Relaxed structures from a DFT study of Ce on C's site in Si2CN4 (Aea2)

They can include metastable forms and reference structures, such as a clean host or a free molecule. Learned potentials proposed many of the starting structures, and made any amorphous part.

A periodic cell (C11CeN48Si24, charge -2, net moment 2 μB), relaxed in HSE06:
84
Lattice="10.9346 0 0 5.4673 -6.963 -7.2743 5.4673 6.963 -7.2743" pbc="T T T"
C 16.424 0.034 -14.311
N 13.83 -1.13 -11.9
C 13.701 0.063 -11.899
N 19.028 1.182 -11.931
N 13.594 1.257 -11.829
C 19.142 -0.003 -11.609
N 19.311 -1.161 -11.415
Si 7.756 -4.005 -9.763
Si 13.219 -4.188 -9.697
Si 10.491 -2.797 -9.714
Si 15.939 -2.767 -9.688
N 10.936 1.236 -9.65
Si 11.472 2.846 -9.742
Si 16.966 2.894 -9.663
Si 8.77 4.238 -9.712
C 10.933 0.036 -9.579
Si 14.199 4.193 -9.645
N 10.919 -1.16 -9.473
N 16.136 -1.095 -9.428
C 16.421 0.067 -9.45
N 16.701 1.235 -9.429
N 17.212 -3.64 -8.967
N 12.989 3.118 -8.959
N 10.282 3.843 -8.96
N 11.712 -3.749 -8.929
N 14.438 -3.205 -8.941
N 8.991 -3.119 -8.933
N 7.553 3.28 -8.948
N 15.713 3.78 -8.889
N 12.748 0.84 -7.388
Si 6.062 -4.237 -7.308
Si 11.532 -4.108 -7.267
Si 8.8 -2.775 -7.266
Si 14.29 -2.842 -7.268
Si 13.049 2.529 -7.312
Si 7.716 2.879 -7.282
Si 10.442 4.168 -7.279
N 5.626 -5.791 -7.176
C 13.313 -0.198 -7.188
Ce 14.659 -6.629 -7.127
C 8.317 0.059 -7.081
N 8.168 1.248 -7.124
Si 15.653 3.808 -7.144
N 11.17 -5.748 -7.001
N 13.846 -1.247 -6.951
N 8.476 -1.127 -7
N 10.774 5.815 -7.012
N 13.077 -3.853 -6.517
N 7.588 -3.727 -6.528
N 10.33 -3.13 -6.502
N 15.805 -3.122 -6.542
N 6.227 3.174 -6.511
N 11.648 3.216 -6.532
N 8.93 3.837 -6.521
N 14.426 2.829 -6.422
N 15.108 5.172 -6.32
Si 14.384 4.195 -5.052
Si 7.731 -4.078 -4.863
Si 4.987 -2.782 -4.88
Si 13.183 -4.141 -4.808
Si 10.451 -2.74 -4.824
Si 6.087 2.824 -4.832
Si 11.55 2.921 -4.837
Si 8.779 4.204 -4.843
N 5.292 -1.157 -4.552
N 10.858 -1.11 -4.599
C 5.558 0.011 -4.592
C 11 0.087 -4.599
N 5.828 1.173 -4.574
N 11.153 1.275 -4.558
N 6.219 -3.709 -4.115
N 11.668 -3.722 -4.073
N 3.476 -3.162 -4.099
N 8.936 -3.099 -4.075
N 7.602 3.203 -4.089
N 13.051 3.327 -4.148
N 4.847 3.713 -4.063
N 10.305 3.881 -4.104
C 8.16 -0.027 -2.568
C 2.803 0.108 -2.269
N 2.677 1.296 -2.293
N 2.947 -1.09 -2.217
N 8.089 1.16 -2.057
N 8.429 -1.14 -1.978

A periodic cell (C11CeN48Si24, charge -3, net moment 1 μB), relaxed in HSE06:
84
Lattice="10.9346 0 0 5.4673 -6.963 -7.2743 5.4673 6.963 -7.2743" pbc="T T T"
C 16.337 0.075 -14.309
N 19.444 -1.179 -12.128
C 19.203 -0.019 -12.003
N 13.861 -1.128 -11.81
C 13.71 0.066 -11.836
N 18.941 1.14 -11.83
N 13.591 1.264 -11.793
Si 8.584 4.284 -9.751
Si 7.649 -4.188 -9.738
Si 13.123 -4.21 -9.669
Si 15.866 -2.857 -9.685
Si 10.398 -2.805 -9.703
Si 16.964 2.744 -9.697
Si 11.393 2.926 -9.694
Si 14.237 4.2 -9.635
N 16.021 -1.182 -9.465
N 10.663 -1.117 -9.518
C 16.415 -0.053 -9.462
C 10.845 0.075 -9.519
N 11.018 1.265 -9.479
N 16.803 1.078 -9.41
N 10.161 3.918 -8.958
N 11.649 -3.686 -8.907
N 17.148 -3.663 -8.913
N 8.929 -3.268 -8.922
N 14.381 -3.292 -8.918
N 7.507 3.194 -8.92
N 12.912 3.287 -8.939
N 15.682 3.566 -8.92
Si 14.209 -2.856 -7.263
Si 8.772 -2.797 -7.261
Si 7.721 2.787 -7.265
Si 13.059 2.787 -7.296
Si 10.367 4.206 -7.261
Si 6.013 -4.117 -7.226
Si 11.449 -4.068 -7.235
C 13.504 -0.067 -7.175
N 13.292 1.109 -7.243
Si 15.925 3.916 -7.218
N 8.343 -1.157 -7.149
N 13.697 -1.247 -7.091
C 8.37 0.04 -7.13
N 8.4 1.239 -7.092
N 5.589 -5.667 -6.978
N 10.972 -5.691 -7.022
N 10.763 5.842 -6.981
N 5.49 5.423 -6.856
N 12.998 -3.834 -6.508
N 7.553 -3.691 -6.47
N 10.298 -3.035 -6.463
N 15.742 -3.027 -6.521
N 6.176 2.821 -6.51
N 11.573 3.195 -6.514
N 14.372 3.539 -6.506
N 8.846 3.868 -6.502
Si 14.25 4.118 -4.903
Si 13.13 -4.196 -4.83
Si 7.718 -4.055 -4.808
Si 4.911 -2.805 -4.835
Si 6.026 2.75 -4.807
Si 11.491 2.759 -4.808
Si 8.726 4.181 -4.814
Si 10.51 -2.635 -4.742
N 5.187 -1.179 -4.452
N 11.283 1.145 -4.514
C 5.416 -0.006 -4.439
N 5.631 1.169 -4.367
N 11.077 -1.158 -4.298
N 11.602 -3.877 -4.101
N 6.175 -3.712 -4.086
N 3.429 -3.254 -4.097
N 8.921 -3.042 -4.061
C 11.659 -0.011 -4.053
N 7.52 3.194 -4.068
N 12.975 3.341 -4.092
N 10.234 3.75 -4.087
N 4.804 3.754 -4.096
C 12.916 -0.021 -2.95
N 2.396 -1.195 -2.531
N 2.341 1.108 -2.392
N 7.757 1.077 -2.234
C 8.543 0.133 -1.994
N 8.723 -1.117 -1.939
Ce 10.979 -0.191 -1.037

A periodic cell (C11CeN48Si24, charge -4), relaxed in HSE06 with forces of up to 0.16 eV/Å left:
84
Lattice="10.9346 0 0 5.4673 -6.963 -7.2743 5.4673 6.963 -7.2743" pbc="T T T"
C 16.338 0.077 -14.308
N 19.432 -1.188 -12.125
C 19.194 -0.027 -12.009
N 13.867 -1.124 -11.802
C 13.715 0.072 -11.835
N 18.931 1.131 -11.839
N 13.601 1.27 -11.794
Si 8.584 4.277 -9.755
Si 13.119 -4.282 -9.665
Si 7.647 -4.194 -9.734
Si 15.858 -2.881 -9.678
Si 10.401 -2.809 -9.7
Si 16.947 2.745 -9.691
Si 11.404 2.935 -9.691
Si 14.231 4.284 -9.624
N 16.041 -1.2 -9.467
N 10.664 -1.114 -9.527
C 16.424 -0.066 -9.466
C 10.845 0.078 -9.529
N 11.015 1.269 -9.489
N 16.807 1.068 -9.416
N 10.157 3.912 -8.954
N 11.646 -3.687 -8.907
N 17.142 -3.686 -8.905
N 8.924 -3.26 -8.922
N 14.37 -3.299 -8.924
N 7.503 3.191 -8.924
N 12.915 3.293 -8.94
N 15.668 3.558 -8.919
Si 14.209 -2.869 -7.273
Si 8.779 -2.788 -7.26
N 13.27 1.097 -7.261
Si 7.713 2.802 -7.266
Si 13.055 2.784 -7.305
Si 10.365 4.208 -7.259
Si 6.021 -4.142 -7.207
Si 11.45 -4.07 -7.241
N 8.37 -1.14 -7.164
C 13.497 -0.075 -7.185
Si 15.914 3.932 -7.222
N 13.705 -1.252 -7.095
C 8.383 0.056 -7.138
N 8.403 1.255 -7.096
N 10.963 -5.689 -7.005
N 10.762 5.843 -6.982
N 5.658 -5.685 -6.896
N 5.458 5.429 -6.824
N 12.995 -3.835 -6.505
N 7.558 -3.66 -6.462
N 10.303 -3.034 -6.463
N 15.74 -3.035 -6.523
N 6.172 2.827 -6.518
N 11.569 3.195 -6.513
N 14.366 3.513 -6.5
N 8.843 3.876 -6.499
Si 14.249 4.109 -4.906
Si 13.124 -4.202 -4.83
Si 7.727 -4.041 -4.803
Si 4.911 -2.81 -4.838
Si 6.02 2.753 -4.816
Si 11.49 2.756 -4.807
Si 8.713 4.176 -4.805
Si 10.508 -2.637 -4.738
N 5.169 -1.184 -4.452
C 5.389 -0.007 -4.463
N 11.299 1.14 -4.525
N 5.577 1.17 -4.43
N 11.106 -1.164 -4.324
N 11.599 -3.885 -4.099
N 6.18 -3.704 -4.083
N 3.432 -3.271 -4.098
N 8.926 -3.031 -4.058
C 11.673 -0.016 -4.058
N 7.508 3.187 -4.069
N 12.968 3.346 -4.086
N 10.227 3.741 -4.086
N 4.798 3.751 -4.09
C 12.923 -0.025 -2.951
N 2.417 -1.197 -2.547
N 2.36 1.106 -2.404
N 7.698 1.019 -2.253
N 8.734 -1.077 -1.938
C 8.702 0.257 -1.905
Ce 10.917 -0.171 -1.037

A periodic cell (C11CeN48Si24, charge +4), relaxed in HSE06:
84
Lattice="10.9346 0 0 5.4673 -6.963 -7.2743 5.4673 6.963 -7.2743" pbc="T T T"
C 16.422 -0.001 -14.294
N 10.798 0.099 -14.231
N 19.342 -1.156 -11.967
C 19.06 0.009 -12.009
N 19.187 1.223 -11.983
N 13.955 -1.216 -11.886
C 13.662 -0.075 -11.921
Ce 10.751 0.431 -11.874
N 13.14 1.047 -11.902
Si 15.879 -2.863 -9.75
Si 16.966 2.724 -9.768
Si 7.69 -4.171 -9.717
Si 13.152 -4.164 -9.705
Si 10.396 -2.853 -9.7
Si 11.425 2.921 -9.676
Si 14.186 4.149 -9.745
Si 8.677 4.185 -9.71
N 16.338 -1.255 -9.558
N 10.795 -1.137 -9.568
C 16.445 -0.065 -9.524
N 16.558 1.13 -9.452
N 10.996 1.232 -9.453
C 10.915 0.03 -9.303
N 11.626 -3.776 -8.974
N 17.089 -3.837 -8.981
N 14.364 -3.166 -8.986
N 8.878 -3.143 -8.978
N 7.517 3.119 -8.99
N 12.943 3.219 -8.982
N 15.704 3.685 -8.999
N 10.212 3.863 -8.967
Si 15.763 3.621 -7.355
Si 11.468 -4.156 -7.298
Si 6.018 -4.026 -7.317
Si 8.738 -2.821 -7.287
Si 14.193 -2.784 -7.324
Si 7.702 2.767 -7.318
Si 13.056 2.797 -7.32
Si 10.382 4.182 -7.274
C 13.713 0.024 -7.098
N 13.561 1.216 -7.129
N 11.155 -5.783 -7.01
N 8.328 -1.221 -6.993
N 13.882 -1.157 -7.036
C 8.171 -0.034 -7.02
N 8.014 1.155 -7.004
N 10.768 5.779 -6.947
N 5.61 -5.74 -6.759
N 12.984 -3.75 -6.568
N 10.242 -3.196 -6.555
N 11.579 3.147 -6.558
N 8.864 3.775 -6.555
N 14.318 3.766 -6.551
N 7.517 -3.828 -6.539
N 15.702 -3.179 -6.539
N 6.171 3.161 -6.522
Si 7.651 -4.186 -4.868
Si 13.137 -4.076 -4.907
Si 10.392 -2.86 -4.879
Si 4.915 -2.769 -4.867
Si 11.472 2.727 -4.885
Si 8.765 4.04 -4.876
Si 14.179 4.098 -4.864
Si 5.996 2.793 -4.823
N 5.44 -1.204 -4.569
C 10.964 -0.082 -4.614
C 5.484 -0.002 -4.596
N 11.226 1.087 -4.645
N 5.527 1.199 -4.579
N 10.709 -1.252 -4.535
N 11.62 -3.859 -4.156
N 6.057 -3.928 -4.145
N 8.88 -3.292 -4.116
N 3.409 -3.141 -4.12
N 7.499 3.182 -4.108
N 12.976 3.173 -4.12
N 10.248 3.672 -4.128
N 4.801 3.882 -4.142
N 2.739 -1.195 -2.153
N 8.435 -1.188 -2.236
C 2.7 0.003 -2.186
C 8.241 -0.003 -2.229
N 2.658 1.201 -2.154
N 8.052 1.179 -2.167

A periodic cell (C11CeN48Si24, charge +4), relaxed in HSE06 with forces of up to 0.12 eV/Å left:
84
Lattice="10.9346 0 0 5.4673 -6.963 -7.2743 5.4673 6.963 -7.2743" pbc="T T T"
C 16.42 -0.004 -14.292
N 19.341 -1.156 -11.976
C 19.048 0.009 -12.005
N 19.16 1.22 -11.966
N 13.948 -1.215 -11.888
C 13.668 -0.07 -11.932
N 13.153 1.052 -11.921
Ce 10.749 0.377 -11.829
Si 15.871 -2.846 -9.754
Si 16.968 2.736 -9.765
Si 7.688 -4.163 -9.717
Si 13.153 -4.167 -9.703
Si 10.403 -2.851 -9.689
Si 11.426 2.91 -9.667
Si 14.187 4.147 -9.74
Si 8.681 4.185 -9.707
N 16.301 -1.234 -9.552
N 10.797 -1.145 -9.516
C 16.429 -0.048 -9.518
N 16.561 1.144 -9.444
N 11.014 1.225 -9.407
C 10.925 0.025 -9.264
N 11.628 -3.785 -8.971
N 17.095 -3.796 -8.984
N 14.365 -3.172 -8.982
N 8.883 -3.149 -8.975
N 7.516 3.127 -8.986
N 12.947 3.215 -8.977
N 15.706 3.689 -8.993
N 10.214 3.859 -8.965
Si 15.763 3.608 -7.35
Si 11.469 -4.161 -7.294
Si 6.027 -3.993 -7.326
Si 8.744 -2.821 -7.286
Si 14.191 -2.789 -7.32
Si 7.703 2.768 -7.317
Si 13.056 2.793 -7.315
Si 10.382 4.177 -7.273
N 16.303 -6.871 -7.199
C 13.714 0.02 -7.09
N 13.561 1.211 -7.121
N 11.154 -5.787 -7.004
N 8.334 -1.22 -6.997
N 13.881 -1.162 -7.027
C 8.172 -0.034 -7.022
N 8.012 1.154 -7.004
N 5.629 -5.775 -6.928
N 10.764 5.776 -6.949
N 12.986 -3.758 -6.565
N 10.244 -3.2 -6.551
N 11.58 3.148 -6.553
N 8.864 3.773 -6.553
N 7.516 -3.82 -6.539
N 15.7 -3.191 -6.533
N 6.174 3.161 -6.516
N 14.32 3.758 -6.547
Si 7.646 -4.184 -4.865
Si 13.137 -4.077 -4.901
Si 10.391 -2.857 -4.877
Si 4.915 -2.777 -4.859
Si 11.471 2.732 -4.88
Si 8.764 4.046 -4.876
Si 14.182 4.1 -4.862
Si 5.998 2.794 -4.816
N 5.425 -1.204 -4.567
C 10.957 -0.076 -4.611
C 5.477 -0.002 -4.592
N 11.212 1.095 -4.636
N 5.53 1.199 -4.573
N 10.708 -1.248 -4.539
N 11.619 -3.851 -4.152
N 6.056 -3.932 -4.136
N 8.877 -3.287 -4.114
N 3.409 -3.142 -4.115
N 7.502 3.182 -4.105
N 12.981 3.172 -4.12
N 10.249 3.684 -4.128
N 4.807 3.893 -4.136
N 2.752 -1.191 -2.153
N 8.443 -1.191 -2.219
C 2.692 0.006 -2.181
C 8.242 -0.007 -2.225
N 8.052 1.175 -2.172
N 2.623 1.203 -2.139

A periodic cell (C11CeN48Si24, charge -2), relaxed in HSE06 with forces of up to 0.12 eV/Å left:
84
Lattice="10.9346 0 0 5.4673 -6.963 -7.2743 5.4673 6.963 -7.2743" pbc="T T T"
C 16.428 0.035 -14.299
N 19.043 1.182 -12.013
N 13.819 -1.151 -11.888
C 13.699 0.044 -11.881
N 13.594 1.24 -11.813
C 19.13 -0.001 -11.697
N 19.258 -1.165 -11.494
Si 7.751 -4.019 -9.765
Si 13.231 -4.217 -9.672
Si 10.488 -2.793 -9.707
Si 15.931 -2.771 -9.692
Si 11.479 2.857 -9.73
Si 16.975 2.882 -9.667
Si 8.768 4.225 -9.705
N 10.952 1.245 -9.614
Si 14.22 4.238 -9.63
C 10.928 0.045 -9.547
C 16.445 0.055 -9.458
N 10.891 -1.151 -9.442
N 16.172 -1.109 -9.432
N 16.716 1.223 -9.441
N 17.201 -3.658 -8.964
N 12.993 3.155 -8.956
N 10.282 3.849 -8.952
N 11.705 -3.752 -8.931
N 14.428 -3.17 -8.942
N 8.982 -3.132 -8.933
N 7.56 3.258 -8.94
N 15.733 3.768 -8.886
N 12.808 0.88 -7.374
Ce 14.674 -6.727 -7.323
Si 6.031 -4.216 -7.312
Si 11.53 -4.105 -7.27
Si 8.779 -2.806 -7.263
Si 14.289 -2.817 -7.27
Si 13.05 2.577 -7.313
Si 7.719 2.848 -7.273
Si 10.43 4.172 -7.27
N 5.487 -5.772 -7.234
C 13.374 -0.158 -7.175
Si 15.69 3.844 -7.15
C 8.283 0.022 -7.063
N 8.157 1.214 -7.113
N 11.217 -5.755 -6.985
N 8.415 -1.17 -6.986
N 10.74 5.822 -7
N 13.914 -1.204 -6.942
N 7.573 -3.791 -6.529
N 13.057 -3.79 -6.517
N 10.305 -3.158 -6.499
N 15.8 -3.129 -6.532
N 6.23 3.162 -6.501
N 11.642 3.227 -6.526
N 8.925 3.816 -6.511
N 14.412 2.937 -6.42
N 15.187 5.245 -6.335
Si 14.387 4.235 -5.058
Si 4.987 -2.782 -4.868
Si 7.734 -4.09 -4.842
Si 13.185 -4.13 -4.827
Si 10.448 -2.745 -4.825
Si 6.076 2.82 -4.815
Si 11.554 2.912 -4.833
Si 8.769 4.176 -4.83
N 10.889 -1.122 -4.635
C 5.534 0.013 -4.574
C 11.009 0.076 -4.616
N 5.737 1.188 -4.56
N 11.165 1.264 -4.566
N 5.292 -1.162 -4.547
N 6.215 -3.722 -4.112
N 11.672 -3.73 -4.077
N 3.476 -3.171 -4.091
N 8.932 -3.091 -4.067
N 7.599 3.169 -4.076
N 13.057 3.319 -4.144
N 4.85 3.757 -4.069
N 10.303 3.864 -4.102
C 8.176 -0.018 -2.656
C 2.784 0.092 -2.259
N 2.656 1.281 -2.269
N 2.921 -1.106 -2.21
N 8.143 1.157 -1.967
N 8.531 -1.096 -1.91

A periodic cell (C11CeN48Si24, charge -2), relaxed in HSE06 with forces of up to 0.17 eV/Å left:
84
Lattice="10.9346 0 0 5.4673 -6.963 -7.2743 5.4673 6.963 -7.2743" pbc="T T T"
C 16.425 0.039 -14.311
N 13.833 -1.135 -11.889
C 13.703 0.059 -11.894
N 19.029 1.188 -11.928
N 13.593 1.252 -11.83
C 19.136 0 -11.62
N 19.296 -1.161 -11.435
Si 7.758 -4.01 -9.765
Si 13.214 -4.19 -9.697
Si 10.485 -2.795 -9.715
Si 15.938 -2.77 -9.686
Si 11.474 2.848 -9.741
Si 16.968 2.893 -9.666
Si 8.77 4.236 -9.713
C 10.929 0.039 -9.571
N 10.944 1.239 -9.637
Si 14.201 4.192 -9.645
N 10.901 -1.156 -9.469
C 16.421 0.065 -9.452
N 16.139 -1.097 -9.428
N 16.699 1.233 -9.434
N 17.214 -3.645 -8.97
N 12.989 3.122 -8.955
N 10.282 3.844 -8.958
N 11.708 -3.744 -8.93
N 14.436 -3.209 -8.943
N 8.988 -3.123 -8.932
N 7.555 3.275 -8.948
N 15.716 3.778 -8.889
N 12.763 0.842 -7.387
Si 6.063 -4.238 -7.311
Si 11.53 -4.103 -7.266
Si 8.795 -2.778 -7.267
Si 14.291 -2.847 -7.27
Si 13.048 2.533 -7.309
Si 7.719 2.874 -7.281
Si 10.441 4.174 -7.277
N 5.632 -5.795 -7.182
C 13.324 -0.199 -7.188
Ce 14.663 -6.626 -7.127
C 8.317 0.057 -7.081
N 8.181 1.247 -7.119
Si 15.661 3.816 -7.146
N 11.168 -5.742 -7.001
N 13.854 -1.25 -6.952
N 8.464 -1.132 -7.005
N 10.779 5.819 -7.012
N 13.076 -3.851 -6.518
N 7.585 -3.729 -6.523
N 10.325 -3.128 -6.503
N 15.804 -3.129 -6.542
N 6.227 3.164 -6.515
N 11.643 3.215 -6.534
N 8.929 3.839 -6.522
N 14.423 2.849 -6.424
N 15.12 5.182 -6.325
Si 14.383 4.203 -5.055
Si 7.73 -4.082 -4.857
Si 4.988 -2.784 -4.881
Si 13.183 -4.137 -4.81
Si 10.453 -2.741 -4.825
Si 6.082 2.825 -4.833
Si 11.55 2.921 -4.838
Si 8.778 4.2 -4.843
N 5.31 -1.16 -4.561
N 10.848 -1.107 -4.604
C 5.559 0.011 -4.592
C 10.998 0.088 -4.6
N 5.808 1.179 -4.565
N 11.158 1.275 -4.557
N 6.216 -3.712 -4.116
N 11.67 -3.719 -4.074
N 3.476 -3.159 -4.101
N 8.94 -3.104 -4.075
N 7.6 3.196 -4.091
N 13.05 3.327 -4.148
N 4.845 3.717 -4.064
N 10.304 3.878 -4.102
C 8.153 -0.027 -2.556
C 2.802 0.104 -2.268
N 2.674 1.291 -2.293
N 2.947 -1.094 -2.215
N 8.442 -1.142 -1.976
N 8.086 1.162 -2.049

A periodic cell (C11CeN48Si24, charge -4, net moment 2 μB), relaxed in HSE06 with forces of up to 0.10 eV/Å left:
84
Lattice="10.9346 0 0 5.4673 -6.963 -7.2743 5.4673 6.963 -7.2743" pbc="T T T"
C 16.337 0.071 -14.305
N 19.459 -1.176 -12.122
C 19.218 -0.015 -12.006
N 13.845 -1.129 -11.815
C 13.693 0.066 -11.841
N 18.953 1.143 -11.835
N 13.576 1.264 -11.796
Si 7.643 -4.202 -9.737
Si 13.125 -4.236 -9.665
Si 15.859 -2.852 -9.686
Si 10.398 -2.813 -9.699
Si 16.963 2.737 -9.694
Si 11.39 2.934 -9.69
Si 8.558 4.302 -9.743
Si 14.243 4.208 -9.638
N 15.964 -1.169 -9.468
N 10.667 -1.119 -9.515
C 16.395 -0.053 -9.465
C 10.847 0.073 -9.52
N 11.019 1.265 -9.483
N 16.82 1.064 -9.415
N 10.153 3.917 -8.954
N 11.651 -3.691 -8.905
N 17.158 -3.61 -8.91
N 8.932 -3.271 -8.919
N 14.379 -3.301 -8.918
N 7.514 3.162 -8.922
N 12.909 3.287 -8.938
N 15.669 3.532 -8.92
Si 14.209 -2.858 -7.265
Si 8.776 -2.8 -7.261
Si 7.715 2.785 -7.263
Si 13.06 2.794 -7.293
Si 10.363 4.2 -7.259
Si 6.011 -4.12 -7.233
Si 11.45 -4.069 -7.233
N 8.359 -1.155 -7.156
C 13.5 -0.066 -7.178
N 13.3 1.112 -7.239
Si 15.936 3.936 -7.227
N 13.682 -1.249 -7.109
C 8.379 0.041 -7.122
N 8.404 1.24 -7.069
N 5.593 -5.658 -6.988
N 10.977 -5.696 -7.015
N 10.759 5.838 -6.975
N 5.53 5.425 -6.89
N 12.997 -3.833 -6.505
N 7.549 -3.672 -6.465
N 10.299 -3.042 -6.462
N 15.74 -3.01 -6.518
N 6.17 2.807 -6.511
N 11.569 3.193 -6.512
N 14.374 3.547 -6.508
N 8.843 3.864 -6.5
Si 14.25 4.116 -4.903
Si 13.129 -4.193 -4.826
Si 7.714 -4.048 -4.809
Si 4.901 -2.8 -4.832
Si 11.49 2.743 -4.798
Si 6.025 2.752 -4.81
Si 8.722 4.179 -4.812
Si 10.522 -2.625 -4.736
N 11.269 1.15 -4.473
N 5.179 -1.177 -4.434
C 5.405 -0.002 -4.43
N 5.618 1.172 -4.371
N 11.102 -1.163 -4.316
N 11.599 -3.892 -4.101
N 6.17 -3.703 -4.082
N 3.421 -3.246 -4.093
N 8.925 -3.05 -4.064
N 7.519 3.189 -4.066
N 12.972 3.351 -4.092
N 4.805 3.754 -4.093
N 10.233 3.763 -4.09
C 11.708 -0.015 -4.024
C 12.875 -0.026 -2.992
N 2.334 -1.207 -2.463
N 2.321 1.109 -2.378
N 7.739 1.057 -2.223
N 8.713 -1.121 -1.969
C 8.59 0.143 -2.012
Ce 11.125 -0.177 -1.128

A periodic cell (C11CeN48Si24, charge -4), relaxed in HSE06 with forces of up to 0.16 eV/Å left:
84
Lattice="10.9346 0 0 5.4673 -6.963 -7.2743 5.4673 6.963 -7.2743" pbc="T T T"
C 16.388 0.021 -14.336
Ce 20.237 0.049 -14.289
N 18.87 1.08 -11.969
N 19.155 -1.153 -11.928
C 13.674 0.007 -11.866
N 13.875 -1.178 -11.839
N 13.489 1.195 -11.835
C 18.541 -0.079 -11.451
C 17.352 -0.135 -10.308
N 16.907 -1.317 -10.011
Si 16.046 -2.693 -9.752
N 16.917 0.979 -9.783
Si 7.669 -4.156 -9.655
Si 10.451 -2.814 -9.68
Si 16.959 2.627 -9.747
Si 11.478 2.879 -9.691
Si 8.689 4.101 -9.689
Si 13.294 -4.217 -9.637
Si 14.265 4.247 -9.643
C 10.938 0.033 -9.474
N 11.129 1.219 -9.481
N 10.748 -1.151 -9.408
N 14.457 -3.034 -8.969
N 17.124 -3.764 -8.9
N 11.714 -3.736 -8.935
N 8.947 -3.229 -8.925
N 7.501 3.151 -8.913
N 12.96 3.272 -8.936
N 15.695 3.52 -8.933
N 10.216 3.783 -8.924
Si 11.545 -4.122 -7.277
Si 8.755 -2.854 -7.257
Si 14.244 -2.738 -7.283
Si 13.129 2.87 -7.276
Si 15.907 4.074 -7.27
Si 10.368 4.153 -7.252
Si 5.917 -4.093 -7.208
Si 7.657 2.78 -7.247
C 8.293 -0.016 -7.057
C 13.536 0.019 -7.091
N 13.411 1.207 -7.118
N 11.149 -5.767 -7.042
N 8.424 -1.206 -7.043
N 13.618 -1.175 -7.015
N 8.195 1.179 -7.036
N 5.322 5.645 -7.019
N 10.693 5.805 -7.034
N 5.223 -5.491 -6.774
N 7.52 -3.763 -6.499
N 13.063 -3.795 -6.521
N 10.28 -3.209 -6.516
N 15.78 -2.831 -6.512
N 6.144 2.996 -6.479
N 11.614 3.225 -6.508
N 14.351 3.715 -6.461
N 8.859 3.791 -6.504
Si 13.133 -4.244 -4.829
Si 7.671 -4.116 -4.829
Si 4.917 -2.75 -4.807
Si 10.411 -2.821 -4.834
Si 5.996 2.814 -4.785
Si 11.477 2.817 -4.834
Si 8.722 4.123 -4.813
Si 14.149 4.218 -4.804
N 10.791 -1.188 -4.667
C 10.935 -0.003 -4.67
N 11.143 1.175 -4.674
C 5.396 0.034 -4.39
N 5.552 1.22 -4.406
N 5.172 -1.143 -4.316
N 6.165 -3.709 -4.082
N 11.644 -3.725 -4.103
N 3.43 -3.261 -4.078
N 8.896 -3.149 -4.081
N 12.996 3.106 -4.07
N 7.522 3.162 -4.051
N 10.217 3.702 -4.099
N 4.781 3.832 -4.075
C 8.318 0.029 -2.652
N 2.835 -1.222 -2.214
C 2.692 -0.032 -2.175
N 2.572 1.16 -2.107
N 8.597 -1.095 -1.918
N 8.234 1.173 -1.894

A periodic cell (C11CeN48Si24, charge +4, net moment 2 μB), relaxed in DD-RSH-CAM with forces of up to 0.19 eV/Å left:
84
Lattice="10.9346 0 0 5.4673 -6.963 -7.2743 5.4673 6.963 -7.2743" pbc="T T T"
C 16.385 0.013 -14.329
N 10.978 0.202 -13.919
N 19.316 -1.214 -12.02
C 19.131 -0.037 -11.955
C 13.671 0.01 -11.89
N 18.948 1.139 -11.868
N 13.485 1.187 -11.906
N 13.848 -1.167 -11.849
Si 7.685 -4.079 -9.679
Si 13.121 -4.09 -9.67
Si 10.413 -2.785 -9.68
Si 15.85 -2.791 -9.687
Si 16.98 2.736 -9.711
Si 11.44 2.815 -9.691
Si 8.741 4.091 -9.692
Si 14.163 4.145 -9.671
N 10.704 -1.149 -9.471
C 10.927 0.021 -9.47
N 16.191 -1.16 -9.442
C 16.349 0.011 -9.407
N 11.148 1.193 -9.419
N 16.489 1.202 -9.305
N 11.635 -3.739 -8.916
N 17.105 -3.734 -8.931
N 8.922 -3.217 -8.907
N 14.384 -3.233 -8.905
N 7.49 3.206 -8.909
N 12.937 3.257 -8.908
N 10.225 3.786 -8.922
N 15.756 3.805 -8.918
N 5.704 -5.821 -7.274
Si 11.472 -4.151 -7.252
Si 6.041 -3.942 -7.253
Si 7.73 2.777 -7.252
Si 13.018 2.753 -7.269
Si 15.753 3.481 -7.269
Si 10.373 4.18 -7.25
Si 8.774 -2.804 -7.243
Si 14.174 -2.827 -7.247
N 11.101 -5.775 -7.051
C 8.253 -0.011 -7.053
C 13.612 -0.035 -7.088
N 13.41 1.143 -7.097
N 8.093 1.169 -7.051
N 8.421 -1.187 -6.999
N 13.82 -1.201 -7.031
N 10.728 5.799 -7.037
N 7.527 -3.752 -6.489
N 12.981 -3.799 -6.498
N 10.265 -3.181 -6.48
N 15.689 -3.195 -6.479
N 6.187 3.098 -6.464
N 11.573 3.188 -6.49
N 14.324 3.621 -6.487
N 8.868 3.799 -6.498
Si 7.671 -4.15 -4.811
Si 13.151 -4.195 -4.842
Si 10.408 -2.861 -4.823
Si 4.931 -2.816 -4.802
Si 11.449 2.861 -4.826
Si 14.207 4.121 -4.819
Si 8.718 4.173 -4.827
C 10.94 -0.013 -4.655
Si 6.007 2.777 -4.748
N 5.25 -1.186 -4.553
C 5.454 -0.015 -4.571
N 11.109 1.157 -4.578
N 5.646 1.161 -4.526
N 10.806 -1.2 -4.414
N 6.167 -3.761 -4.075
N 11.641 -3.791 -4.069
N 3.423 -3.224 -4.073
N 7.514 3.198 -4.061
N 12.964 3.182 -4.07
N 4.77 3.755 -4.07
N 10.221 3.762 -4.064
N 8.898 -3.18 -4.048
N 2.777 -1.193 -2.192
C 2.806 0.015 -2.228
C 8.243 0.023 -2.177
N 2.433 1.15 -2.174
N 7.969 1.16 -2.193
N 8.738 -1.106 -2.096
Ce 11.167 -0.539 -1.944
